WVSi₂ [Pmc2₁] by GGA-PBEsol -> electronic DOS in a window of about ±0.2 eV centered on the Fermi energy 0.625 states/eV per atom, degree of spin polarisation around E_F -12.35 %, highest spin magnetic moment among all atomic sites 0.584 Bohr magnetons
InSi2SbO8 [I-4m2] by GGA-PBEsol -> average electron effective mass 0.29 m_e
rock-salt thulium monoantimonide by GGA-PBEsol -> electronic DOS in a window of about ±0.2 eV centered on the Fermi energy 4.741 states/eV per atom, average electron speed at the Fermi level 0.844 10⁵ m/s, degree of spin polarisation around E_F -88.19 %, highest spin magnetic moment among all atomic sites 1.442 Bohr magnetons
MnFePtNi [Pmmm], +2.4% axial strain in the [100] direction by GGA-PBE -> average volume per atom 13.1 Å^3/atom
hcp Ru [P63/mmc] by PW91 (remark: without LO-TO splitting) -> ω_max(Γ) 248 cm^-1
zinc-blende ZnS [F4̄3m], (111) plane strained biaxially by +1% by PET-OMAD-S+D3(BJ) (machine-learned potential) -> average volume per atom 18.9 Å^3/atom [lab value: unstrained ZnS (F-43m): volume = 19.78 Å³/atom (diffraction)]
Cd₃Mg₃SSe₅ [P3m1] by GGA-PBE -> D_calc 4.183 g/cc, average distance from each atom to its closest neighbor 2.593 angstrom, unit-cell parameter a 4.290 angstrom, lattice parameter c 20.85 angstrom, average distance from the Mg site to its 4 nearest neighbors 2.593 angstrom
Hg₃SeTe₂ [C222] by GGA-PBE -> ΔE_f -0.12 eV/atom
Li₁₃Ge₅ [P3̄m1] by PET-OMAD-S (machine-learned potential) -> Voigt–Reuss–Hill shear modulus 25.80 GPa, VRH Young's modulus 61.81 GPa, c11 81.90 GPa, c12 15.36 GPa, c13 1.09 GPa, c33 108.3 GPa
DyPtBi [F4̄3m], (001) plane strained biaxially by -0.5% by GGA-PBE (remark: doubtful: the cells may be in different spin or electronic states, so their differences needn't come from the stated change) -> net spin moment 1.59 Bohr magnetons per atom
phosphorus(III) iodide (PI₃) [P6₃] by HSE06@PBE -> theoretical energy band gap 2.76 eV
KYS2 [R-3m], +1.5% uniaxial strain along [11-20] by HSE06@PBE -> theoretical energy band gap 3.41 eV [lab value: KYS2 (R-3m): band gap = 4.01 eV (doped, band edge in photoluminescence excitation)]
Ti₃CN₂ [P3̄m1] by MACE-MPA-0 (machine-learned potential) -> average volume per atom 9.8 Å^3/atom
TiMo [Cmmm], +2% uniaxial strain along [001] by MACE-MPA-0 (machine-learned potential) -> strain energy E_s 3.415 meV/atom, uniaxial stress (tension positive) 3.418 GPa
HfSeTe, sheet, +6% biaxial strain in its plane by GGA-PBEsol (remark: doubtful) -> valence band maximum below the vacuum level 5.07 eV
SnGe₄STe₄ [R3m], (112̄0) plane strained biaxially by -0.75% by rev-vdW-DF2 (remark: doubtful) -> directionally averaged hole effective mass (harmonic mean) 0.113 m_e